Calculated properties

Formula	Symmetry	experimental value	Theory	Result
Li$_4$TaAs$_3$	Ibca, #73	-	DFT (r2SCAN)	total (electronic + ionic) dielectric constant 12
KPO$_3$	P2$_1$/c, #14	-	hybrid DFT (HSE06)	calculated band-gap energy 7.3 eV
ScIn$_2$Cl$_4$F	P4/mmm, #123	-	r²SCAN+rVV10 with independent particles and HSE06's gap	high-frequency dielectric constant ε$_∞$ in the independent-particle approximation 4.20; spread of the absorption onset energy E$_{onset}$ between polarisations 0.77 eV; theoretical maximum solar cell efficiency for a film 500 nm thick 8.3 %; linear absorption coefficient at a wavelength of 589 nm 0.00 per μm
PbSb2O6-type SrSb$_2$O$_6$	P$\bar{3}$1m, #162	-	a calculation of effective masses (r²SCAN on HSE06's structure, without spin-orbit coupling)	m$_h$* along the lightest direction 3.17 m_e; highest hole effective mass in any crystal direction 8.01 m_e; VB1–VB2 splitting at the VBM 0.42 eV; minimum energy separation to the next conduction band for states near the CBM 2.97 eV; minimum splitting between the top two valence bands near the VBM 0.10 eV
NaLaO$_2$	I4$_1$/amd, #141	-	DFT (r2SCAN)	magnetization M 0.0 μB per atom
ThHfTe$_4$I$_4$	C2, #5	-	r²SCAN+rVV10	average electron effective mass 0.46 m_e
NaIn$_2$GaF$_6$	Fm$\bar{3}$m, #225	-	r²SCAN+rVV10	volume 14 A^3/atom
Hf$_3$CS$_2$	R$\bar{3}$m, #166	-	DFT (r2SCAN)	magnetization M 0.0 μB per atom
defect chalcopyrite Hg$_2$GeSe$_4$	-	band gap 1.17 eV (powder, UV-vis diffuse reflectance)	hybrid DFT (HSE06)	calculated band-gap energy 1.3 eV
RbI$_2$Cl	R3m, #160	-	r²SCAN+rVV10	magnetization M 0.0 μB per atom
RbAuO$_2$	Cmcm, #63	-	DFT (r2SCAN)	effective electron mass m$_n$* in the direction of lowest mass 0.62 m_e; electron effective mass in the heaviest direction 4.06 m_e; electron effective mass for density of states calculations 2.82 m_e; interband spacing to the next-higher band at the electron band edge 0.08 eV; minimum energy separation to the next conduction band for states near the CBM 0.00 eV; m$_h$* along the lightest direction 0.93 m_e
Th$_3$Pd$_2$	R$\bar{3}$, #148	-	DFT (r2SCAN)	calculated density 11.64 g/cm3; energy relative to competing phases 47 meV/atom; cohesive energy of the solid 5.77 eV per atom; density of states at the Fermi level 0.95 per eV per atom
ThPN	P21/m	-	hybrid DFT (HSE06)	magnetization M 0.0 μB per atom
HfTiNi	Ima2, #46	-	DFT (r2SCAN)	volume 16 A^3/atom
RhSe$_3$	C2/m, #12	-	r²SCAN+D4, from the Fermi surface	mean plasma frequency 1.61 eV
K$_3$As	P6$_3$/mmc, #194	-	DFT (r2SCAN)	magnetization M 0.0 μB per atom